Calculated properties

FeNi in Pm-3m; PBE; cell volume per atom 12 Å³ per atom; vs experiment: FeNi (P4/mmm): volume 11.49 Å³/atom (diffraction)
Ba2YTaF12 in C222; PBEsol (remark: doubtful: the differences between the cells may be largely numerical noise or rounding); conduction-band effective mass 6.67 m_0
BN (boron nitride), freestanding sheet; r2SCAN; electron affinity 0.8 eV
HfZrPtP in P2_1/m, using the HfZrNiP cell parameters; PBE; average nearest-neighbor distance 2.526 angstrom; mean Pt-site bond distance (CN = 2) 2.444 angstrom
HfTiN2 in P4/mmm; r2SCAN; cell volume per atom 11 Å³ per atom
In6Se5S, freestanding sheet, biaxial in-plane strain ε = -1%; PBE0@PBE (remark: doubtful); electron affinity 3.7 eV
Ti2Ga in P6_3/mmc, under 5 GPa; LDA; cell volume per atom 15 Å³ per atom; vs experiment: Ti2Ga (P63/mmc) at ambient pressure: volume 16.15 Å³/atom (diffraction)
vacancy-ordered double perovskite cesium hexachlorotellurate(IV); PBE+D3(BJ); mean high-frequency relative permittivity 3.330; isotropically averaged refractive index n(λ → ∞) 1.825; Δn (n_e − n_o) 0.000